Computed values

Within PBEsol+SOC, PdNO2F6 (Cmmm) (at 1.5 GPa) is found to have a net magnetic moment μ of 0.10 Bohr magnetons per atom.
Within HSE06 hybrid DFT, Pd5Ni (P-62m) is found to have a net magnetic moment μ of 0.50 Bohr magnetons per atom.
Sn2Co2LaB (P4/mmm) was studied in OFR2, where its net magnetic moment μ equals 0.35 Bohr magnetons per atom.
Within r²SCAN+rVV10, tau-manganese aluminum is found to have a net magnetic moment μ of 1.34 Bohr magnetons per atom.
Within HSEsol, copper metavanadate (P-1) is found to have a net magnetic moment μ of 0.11 Bohr magnetons per atom.
Al2MnS2Se2 (P1) was studied in HSE06 hybrid DFT, where its net magnetic moment μ equals 0.71 Bohr magnetons per atom.
Within TPSS, Rb2FeRuO6 (R3m) is found to have a net magnetic moment μ of 0.16 Bohr magnetons per atom.
Within SOGGA11, IrCoCuAl (F-43m) is found to have a net magnetic moment μ of 0.27 Bohr magnetons per atom.
Within DFT-LDA, FeCo2Sb (I4/mmm) is found to have a net magnetic moment μ of 1.01 Bohr magnetons per atom.
Within vdW-DF-cx, CoCu2GeSe4 (I-42m) is found to have a net magnetic moment μ of 0.00 Bohr magnetons per atom.
SnCoAg2 (P63/mmc) was studied in GGA-PBEsol (remark: doubtful), where its net magnetic moment μ equals 0.07 Bohr magnetons per atom.
vanadium ditelluride (P63mc) was studied in HSE06+D3(BJ), where its net magnetic moment μ equals 0.53 Bohr magnetons per atom.
Within LAK, La2Mn2O3S2 (I4/mmm) is found to have a net magnetic moment μ of 0.00 Bohr magnetons per atom.
Within PBEsol+SOC, RuFrF6 (R-3m) is found to have a net magnetic moment μ of 0.37 Bohr magnetons per atom.
tetranickel nitride (Pm-3m) was studied in WC, where its net magnetic moment μ equals 0.27 Bohr magnetons per atom.
manganese disulfide (R-3m) (+1.2% biaxial strain in the (0001) plane) was studied in N12, where its net magnetic moment μ equals 0.99 Bohr magnetons per atom.
Ni3Zn3Si (R-3m) (on the lattice of Ni3Zn3Ga) was studied in WC, where its net magnetic moment μ equals 0.00 Bohr magnetons per atom.
Ir6Hf3MnMg2 (Immm) was studied in DFT-LDA, where its net magnetic moment μ equals 0.40 Bohr magnetons per atom.
Ti2Nb2CN3 (Pm) (on the lattice of Nb2W2CN3) was studied in HSE06 hybrid DFT, where its net magnetic moment μ equals 0.31 Bohr magnetons per atom.
Within r2SCAN meta-GGA, ZnCoMn2 (P4mm) (+0.75% biaxial strain in the (100) plane) is found to have a net magnetic moment μ of 2.21 Bohr magnetons per atom.
Within BLYP, fct PtCo (+2.4% uniaxial strain along [110]) is found to have a net magnetic moment μ of 1.14 Bohr magnetons per atom. Measurements on unstrained PtCo (P4/mmm) find a net moment of 1.2 μB/atom.
Within r2SCAN meta-GGA, FeLiBr4 (I-4) (on the lattice of LiFeCl4) is found to have a net magnetic moment μ of 0.83 Bohr magnetons per atom.
Within r2SCAN meta-GGA, CrYF6 (Fm-3m) (on the lattice of YTiF6) is found to have a net magnetic moment μ of 0.38 Bohr magnetons per atom.
Within r²SCAN+rVV10, PtMnSe4 (P2/m) (remark: not the ground state) is found to have a net magnetic moment μ of 0.51 Bohr magnetons per atom.
MoFr2OCl5 (I4mm) was studied in HISS, where its net magnetic moment μ equals 0.11 Bohr magnetons per atom.
WMn2Pt (P4/mmm) was studied in GGA-PBEsol, where its net magnetic moment μ equals 0.45 Bohr magnetons per atom.
AgV (P4/nmm) (on the lattice of TiAg) was studied in PBEsol+SOC, where its net magnetic moment μ equals 0.47 Bohr magnetons per atom.
Al6MoWCo4 (I4/mmm) was studied in MS2, where its net magnetic moment μ equals 0.18 Bohr magnetons per atom.
Fe2SrSb2 (P-3m1) was studied in r2SCAN meta-GGA, where its net magnetic moment μ equals 1.23 Bohr magnetons per atom.
Within r²SCAN+rVV10, BaFeSO (P21/m) is found to have a net magnetic moment μ of 0.00 Bohr magnetons per atom.
PtV2S4Se2 (P3m1) (on the lattice of Sn2PtS4Se2) was studied in PBEsol+SOC, where its net magnetic moment μ equals 0.25 Bohr magnetons per atom.
Within TASK, copper metasilicate (Pmma) (remark: not the ground state) is found to have a net magnetic moment μ of 0.20 Bohr magnetons per atom.